Calculated properties

* O4SiTi (space group F-43m, no. 216), [110]–[001] shear strain: +1.2%: PET-MAD-S 1.6 (machine-learned potential) softest optical mode frequency at q = 0 (negative if unstable) -42.98 cm-1
* Ba2O6TaTi (space group P4/mmm, no. 123), [100]–[001] shear strain: +3.38%: DFT (PBE) softest optical mode frequency at q = 0 (negative if unstable) 93.45 cm-1
* Pb3S2Se (space group P-3m1, no. 164): DFT (PBEsol) softest optical mode frequency at q = 0 (negative if unstable) 29.66 cm-1
* AlN2Sc (space group P4/mmm, no. 123), at a pressure of 3 GPa: DFT (PBE) softest optical mode frequency at q = 0 (negative if unstable) 162.5 cm-1
* ZrCl4 (space group P2/c), -3.6% biaxial strain in the (001) plane, other dimensions held: PBE+D3(BJ) softest optical mode frequency at q = 0 (negative if unstable) 54.31 cm-1, average high-frequency dielectric constant 3.654, directionally averaged long-wavelength refractive index 1.912
* PtNi3Ge2Si2 (space group Pm): SevenNet-0 (machine-learned potential) softest optical mode frequency at q = 0 (negative if unstable) 71.96 cm-1
* AsAlN2 (space group P3m1): PET-OMat-S+D3(BJ) (machine-learned potential) softest optical mode frequency at q = 0 (negative if unstable) 100.4 cm-1
* S2SeTe3Zn6 (space group P31m, no. 157): DFT (PBEsol) softest optical mode frequency at q = 0 (negative if unstable) 47.05 cm-1
* BaClGeHf (space group R3m, no. 160): PET-MAD-S 1.6 (machine-learned potential) softest optical mode frequency at q = 0 (negative if unstable) 61.76 cm-1
* CaCl4Mg (space group C2/m, no. 12), +1% strain applied along the [010] axis: PET-OMAD-S+D3(BJ) (machine-learned potential) softest optical mode frequency at q = 0 (negative if unstable) 74.63 cm-1
* AlTi (space group P-6m2, no. 187): DFT (PBE) softest optical mode frequency at q = 0 (negative if unstable) 179.8 cm-1
* MoS6W2 (space group P3m1, no. 156): r2SCAN+D3(BJ) softest optical mode frequency at q = 0 (negative if unstable) 21.85 cm-1
* AlIn2Lu (space group P4/mmm, no. 123): PET-MAD-S 1.6 (machine-learned potential) softest optical mode frequency at q = 0 (negative if unstable) 90.48 cm-1
* La2RuAlO6 (space group P4/mmm): SevenNet-l3i5 (machine-learned potential) softest optical mode frequency at q = 0 (negative if unstable) -179.4 cm-1
* FHY (space group F-43m, no. 216): r2SCAN meta-GGA softest optical mode frequency at q = 0 (negative if unstable) 300.1 cm-1
* MoS2Se2W (space group P-6m2, no. 187), (0001)-plane biaxial strain: +3%: GFN1-xTB (tight binding) (remark: doubtful: it relaxed to a cell whose proportions differ from the given one's by over 8%) softest optical mode frequency at q = 0 (negative if unstable) 20.61 cm-1
* As2Te3, freestanding sheet: PBE+D3 softest optical mode frequency at q = 0 (negative if unstable) 37.57 cm-1
* AlO4P (space group I-4, no. 82), +1.2% strain applied along the [110] axis: AM05 softest optical mode frequency at q = 0 (negative if unstable) 133.9 cm-1
* Li2O6SbTa (space group R-3, no. 148): DFT (PBEsol) softest optical mode frequency at q = 0 (negative if unstable) -64.29 cm-1
* HgPbS3Zn (space group P3m1, no. 156): MACE-MPA-0 (machine-learned potential) softest optical mode frequency at q = 0 (negative if unstable) 17.44 cm-1
* ZrTi3O8 (space group P2/m): DFT (PBEsol) softest optical mode frequency at q = 0 (negative if unstable) -119.0 cm-1, average high-frequency dielectric constant 7.165, directionally averaged long-wavelength refractive index 2.677
* Ge2PbSi (space group P3m1, no. 156): MACE-MPA-0 (machine-learned potential) softest optical mode frequency at q = 0 (negative if unstable) 30.09 cm-1
* O4SnZr (space group Cmmm, no. 65): MACE-MPA-0 (machine-learned potential) softest optical mode frequency at q = 0 (negative if unstable) 115.9 cm-1
* C, sheet, +4.8% uniaxial strain in its plane, at right angles to a shortest lattice vector, other dimensions held: PET-OMAD-S (machine-learned potential) softest optical mode frequency at q = 0 (negative if unstable) 886.6 cm-1
* SiTi (space group Cmmm, no. 65), -3.6% strain along the [001] axis, no transverse cell relaxation: DFT (PBE) softest optical mode frequency at q = 0 (negative if unstable) 152.7 cm-1
* LiLa2ZnGa2 (space group P-6m2): MACE-MPA-0 (machine-learned potential) (remark: doubtful: it relaxed to a cell whose proportions differ from the given one's by over 8%) softest optical mode frequency at q = 0 (negative if unstable) -58.20 cm-1
* MgN2Sn (space group P3m1, no. 156): DFT-LDA softest optical mode frequency at q = 0 (negative if unstable) 123.9 cm-1
* AlN2W (space group P3m1, no. 156): DFT (PBE) softest optical mode frequency at q = 0 (negative if unstable) 174.1 cm-1
* Al4TeSeS2 (space group P3m1): PBE+D3 softest optical mode frequency at q = 0 (negative if unstable) 22.83 cm-1
* 2H-S2Ta (space group P63/mmc, no. 194): DFT-LDA softest optical mode frequency at q = 0 (negative if unstable) 35.25 cm-1
* orthorhombic GeNi (space group Pnma, no. 62): PET-OMat-S (machine-learned potential) softest optical mode frequency at q = 0 (negative if unstable) 99.56 cm-1
* wurtzite MgO (space group P63mc, no. 186), at a pressure of 6 GPa: DFT (PBEsol) softest optical mode frequency at q = 0 (negative if unstable) 295.4 cm-1, average high-frequency dielectric constant 2.963, directionally averaged long-wavelength refractive index 1.721, birefringence Δn (ne − no) 0.000; vs experiment: MgO (periclase, Fm-3m) at ambient pressure: refractive index 1.74 (visible light); MgO (rocksalt, Fm-3m) at ambient pressure: electronic permittivity 2.95 (single crystal, 295 K, infrared reflectance)